We ran GLLB-SC on Mg3TeSe2 (Immm, No. 71) (+2% biaxial strain in (010), no Poisson relaxation) and found that its CBM effective mass is 0.31 m0.
When GaSiO3 (P-31m) (+1.5% shear strain between [1-100] and [0001]) is calculated with HLE17, the CBM effective mass is 0.42 m0.
We ran r2SCAN on Bi3NbO7 (C2221) (+1.6% biaxial strain in the (010) plane) and found that its calculated smallest direct gap is 2.447 eV.
When NbLaPb2O6 (C2/m, No. 12) is calculated with vdW-DF-cx (remark: doubtful: it includes the strain energy of another functional's geometry), the formation energy from the elements is -2.43 eV atom⁻¹.
When Ga6N2P3As (Cm, No. 8) is calculated with PBEsol, the mean atomic volume is 17.2 A^3/atom.
We ran r2SCAN-L on W3N (P6_322, No. 182) and found that its D(E) averaged from about 0.2 eV below to about 0.2 eV above EF is 0.515 states/eV per atom.
When AlSiTe3 (C2/m, No. 12) is calculated with PBE0, the calculated electronic band gap is 2.36 eV.
We ran r2SCAN on SnPt4Sc5 (P4/mmm, No. 123) (uniaxially strained by +2.4% along [100]) (remark: doubtful: the k-mesh, or the interpolation on it, may be too coarse) and found that its cell length c is 17.63 angstrom, its shortest Sc–neighbor distance in the first coordination shell is 2.838 angstrom and its mean strain normal to the load axis is -1.174 %.
We ran PBE0-1/3 on CaGeC2O6 (R-3, No. 148) (constrained to the CaSnC2O6 lattice) and found that its calculated electronic band gap is 6.46 eV.
When Sn8PtPd5 (P2/m, No. 10) (shear strain of +2.4% between the [001] and [010] directions) is calculated with optB88-vdW, the D(E) averaged from about 0.4 eV below to about 0.4 eV above EF is 0.368 states/eV per atom.
When FeSi (Pm-3m) (-1% uniaxial strain along [001]) is calculated with LDA, the mean atomic volume is 10.0 A^3/atom.
When Ga4BaO7 (Pmn2_1, No. 31) is calculated with r2SCAN, the unit-cell parameter a is 13.14 angstrom, the length of lattice vector b is 5.242 angstrom, the cell length c is 4.983 angstrom, the ρ_calc is 5.112 g/cm³ and the average nearest-neighbor distance is 1.897 angstrom.
When AlTa5 (Cmmm, No. 65) is calculated with EAM (force field) (remark: doubtful: it relaxed to a cell whose proportions differ from the given one's by over 8%), the modulus of rigidity (Hill average) is 56.56 GPa, the Young's modulus (Voigt–Reuss–Hill average) is 151.8 GPa, the ν_VRH is 0.342, the longitudinal sound velocity vl (polycrystalline) is 4.076 km/s, the polycrystalline transverse sound velocity is 1.995 km/s and the Debye temperature (elastic) is 253.9 K.
When Al12Mn (Im-3, No. 204) (biaxially strained by +1.5% in the (001) plane) is calculated with HSE06, the calculated electronic band gap is 0.00 eV.
When PdPt2Si2 (P4/mbm, No. 127) is calculated with LDA, the D(E) averaged from about 0.2 eV below to about 0.2 eV above EF is 0.143 states/eV per atom.
We ran PBEsol on W2Si3C5 (Imm2, No. 44) (uniaxially strained by -1.5% along [010]) and found that its D(E) averaged from about 0.2 eV below to about 0.2 eV above EF is 0.413 states/eV per atom, its energy difference ΔE with respect to the unstrained lattice is 2.459 meV per atom and its stress along the uniaxial loading direction (positive for tension) is -4.237 GPa.
When TiTe3 (P4/mmm, No. 123) (biaxially strained by +2% in the (110) plane) is calculated with PBEsol, the calculated electronic band gap is 0.00 eV.
We ran r2SCAN on Fe3Ta2Zr (P4/mmm, No. 123) (spin-unpolarized) and found that its mean atomic volume is 14.7 A^3/atom.
We ran SCAN+rVV10 on SrNiBr6 (R-3) and found that its mean atomic volume is 28.4 A^3/atom.
We ran HSE06 on ordered Nb2WSi1.5Ge0.5 (Imma, No. 74) (remark: doubtful: it includes the strain energy of another functional's geometry) and found that its energy relative to the Amm2 ordering is 2.595 meV per atom.
When Ag2CdSnTeS2Se (Cm) (-1.2% uniaxial strain along [010]) is calculated with SCAN0, the calculated electronic band gap is 1.54 eV.
In experiments on InCuO2 (R-3m), a = 3.29, c = 17.39 Å (3-layer polytype, powder). When delafossite InCuO2 (R-3m, No. 166) is calculated with HSE06, the unit-cell parameter a is 3.310 angstrom, the cell length c is 17.34 angstrom, the ρ_calc is 6.368 g/cm³, the average nearest-neighbor distance is 1.924 angstrom, the shortest Cu–neighbor distance in the first coordination shell is 1.838 angstrom and the d_max from Cu to its first coordination shell is 1.838 angstrom.
We ran HISS on BiIrTi6 (Pm-3, No. 200) (under an applied pressure of 3 GPa) and found that its mean atomic volume is 16.4 A^3/atom.
We ran HSE06 on Ga2Sc2Y3N7 (I4/mmm, No. 139) and found that its calculated smallest direct gap is 1.252 eV.
We ran TM on cubic perovskite NpBaO3 and found that its magnetic moment per atom is 0.60 Bohr magnetons per atom.
When MoNb11 (Immm, No. 71) (constrained to the V11Mo lattice) is calculated with r2SCAN, the average nearest-neighbor distance is 2.585 angstrom and the average Nb-site bond length (first coordination sphere) is 2.680 angstrom.
When MnFeO3 (P2_1/m, No. 11) (under an applied pressure of 12 GPa) is calculated with PBEsol+SOC, the D(E) averaged from about 0.2 eV below to about 0.2 eV above EF is 0.383 states/eV per atom, the largest atomic spin magnetic moment is 3.624 μ_B and the maximum absolute m_orb over all atomic sites is 0.044 μ_B.
When ZnHF (Pmn2_1, No. 31) is calculated with evGW0@PBEsol, the calculated smallest direct gap is 5.225 eV and the median energy of optical excitations is 8.893 eV.
When FeLiI4 (P2/m, No. 10) is calculated with r2SCAN+rVV10, the largest atomic spin magnetic moment is 3.791 μ_B.
When Cr5B3 (I4/mcm, No. 140) (shear strain of +3.38% between the [001] and [100] directions) is calculated with PET-MAD-S 1.6 (machine-learned potential), the energy difference ΔE with respect to the unstrained lattice is 6.435 meV per atom and the tangential stress is 6.797 GPa.
When Al5SiS4 (I4/m, No. 87) is calculated with PBEsol, the ρ_calc is 2.876 g/cm³, the average nearest-neighbor distance is 2.507 angstrom, the unit-cell parameter a is 8.127 angstrom, the cell length c is 5.091 angstrom and the average distance from the Al site to its 6 nearest neighbors is 2.563 angstrom.
We ran MACE-MPA-0 (machine-learned potential) on Ba2Au4Zn3Ga (P-4m2) (+3% biaxial strain in the (001) plane) and found that its mean atomic volume is 24.1 A^3/atom.